{"formula": "Li3TmCuO4", "sg": "P-1", "xc": "PBEsol", "remark": "4f levels left out", "calculated band gap [eV]": 0.72}
{"formula": "PbTiGeO5", "sg": "C2/c", "xc": "G0W0 from r2SCAN (with r2SCAN's spin-orbit coupling added)", "calculated lowest direct energy gap at the G0W0 level including spin–orbit interaction [eV]": 3.68, "calculated difference between the direct and fundamental band gaps (G0W0+SOC) [eV]": 0.00}
{"formula": "Na2TlAs5S9", "sg": "P1", "xc": "r2SCAN+rVV10", "formation energy from the elements [eV per atom]": -0.44}
{"formula": "K2MgH4", "sg": "I4/mmm", "xc": "r2SCAN+rVV10", "formation energy from the elements [eV per atom]": -0.38}
{"formula": "RbBaInAs2", "sg": "Ima2", "xc": "HSE06", "magnetic moment [μB per atom]": 0.00}
{"formula": "Os2Pt", "sg": "P-3m1", "xc": "r²SCAN", "average volume per atom [Å^3/atom]": 14.4}
{"formula": "IrTe2", "sg": "C2/m", "xc": "r2SCAN+rVV10", "average volume per atom [Å^3/atom]": 23.9, "experiment": "IrTe2 (C2): volume 23.77 Å³/atom (100 K, diffraction)"}
{"formula": "K2BrCl5", "sg": "R-3m", "xc": "HSE06, on the structure from r2SCAN+rVV10", "ion-clamped dielectric constant from the HSE06 hybrid functional": 3.30}
{"formula": "ScOBr", "sg": "Pmmn", "xc": "r²SCAN", "optical dielectric constant": 3.67, "lowest zone-centre optical mode frequency [cm-1]": 43, "highest zone-centre vibrational frequency including the LO shift [cm-1]": 628, "mean polar phonon frequency [cm-1]": 171}
{"formula": "Rb3CuTiO4", "sg": "C2/m", "xc": "r²SCAN", "magnetic moment [μB per atom]": 0.00}
{"formula": "HgTiO2", "sg": "Pmmn", "xc": "r2SCAN+rVV10", "average volume per atom [Å^3/atom]": 15.9}
{"formula": "CaSnS2", "sg": "P4/mmm", "xc": "r2SCAN with spin-orbit coupling", "signed inversion gap at the r2SCAN level (positive if normal, negative if inverted) [eV]": -0.34}
{"formula": "Rb2KPOS3", "sg": "Cm", "case": "wavelength: 1064", "xc": "crystal optics for second-harmonic generation (r2SCAN's bands, shifted to HSE06's gap)", "1064 nm birefringence": 0.102, "shortest phase-matching SHG output wavelength [nm]": 324}
{"formula": "InSCl", "sg": "R3m", "xc": "rev-vdW-DF2", "average volume per atom [Å^3/atom]": 24.9}
{"formula": "Li2CuP2", "sg": "I-4m2", "xc": "r²SCAN", "crystallographic density D_x [g/cc]": 3.22, "formation energy with respect to competing phases [meV atom⁻¹]": 55, "energy of cohesion [eV per atom]": 3.27, "Fermi-level density of states [per eV per atom]": 0.19}
{"formula": "LaTiNbO6", "sg": "Cm", "xc": "HSE06", "calculated band gap [eV]": 4.84}
{"formula": "Li2PdCuH", "sg": "P4/mmm", "xc": "r²SCAN", "magnetic moment [μB per atom]": 0.00}
{"formula": "CsTl2Cl3", "sg": "P-3m1", "xc": "r²SCAN", "magnetic moment [μB per atom]": 0.00}
{"formula": "NaBaSe", "sg": "P4/nmm", "xc": "r²SCAN", "crystallographic density D_x [g/cc]": 3.43, "energy of cohesion [eV per atom]": 3.42, "Fermi-level density of states [per eV per atom]": 0.245}
{"formula": "RbKH2", "sg": "R-3m", "xc": "r²SCAN", "crystallographic density D_x [g/cc]": 2.12, "formation energy with respect to competing phases [meV atom⁻¹]": 4, "energy of cohesion [eV per atom]": 1.84}
{"formula": "TlLuF6", "sg": "R-3", "xc": "r²SCAN", "crystallographic density D_x [g/cc]": 5.99, "formation energy with respect to competing phases [meV atom⁻¹]": 67, "energy of cohesion [eV per atom]": 4.59}
{"formula": "BaSbO3", "sg": "R-3", "xc": "r2SCAN with independent particles and G0W0's gap", "electronic contribution to the relative permittivity at the independent-particle level": 5.33, "polarization anisotropy of the absorption onset [eV]": 0.00, "maximum theoretical power conversion efficiency (PCE) of a solar absorber layer 500 nm thick [%]": 2.4, "optical absorption coefficient α at 285 nm [per μm]": 8.90}
{"formula": "LuPdAs", "sg": "P-62m", "xc": "r²SCAN", "volume-normalized absorption cross-section of a small spherical particle in water, averaged over λ = 400–700 nm [μm² per μm³]": 11.1}
{"formula": "Na2ZnSnS4", "sg": "I-4", "xc": "G0W0 with spin-orbit coupling", "calculated band gap [eV]": 3.72, "experiment": "band gap 3.1 eV (tetragonal)"}